Calculated properties

Measurements on ScPtSb (F-43m) find a = 6.312 Å (powder). r²SCAN gives half-Heusler ScPtSb (F-43m) a cell parameter a of 6.357 angstrom, a density of 9.357 g/cm^3, a mean nearest-neighbour (NN) spacing of 2.752 angstrom, a shortest Sc nearest-neighbour distance of 2.752 angstrom and a longest Sc bond length in the first coordination shell of 2.752 angstrom.